DFT results

| crystal | space group | case | functional | result | experiment |
|---|---|---|---|---|---|
| wurtzite copper monoiodide | - | +0.8% [0001] uniaxial strain | PBE | average volume per atom 28.2 A^3/atom | unstrained CuI (P63mc): volume = 28.51 Å³/atom (diffraction) |
| Al₃AsPSb | Cm | same cell size and shape as Ga₃PAsSb | HSEsol | computed Eg (direct) 1.520 eV | - |
| ScZnAlO4 | R3m | - | PBEsol | effective mass of electrons 0.40 mₑ | - |
| W2CoCu | P4/mmm | - | PBEsol | ΔEf 0.40 eV/atom | - |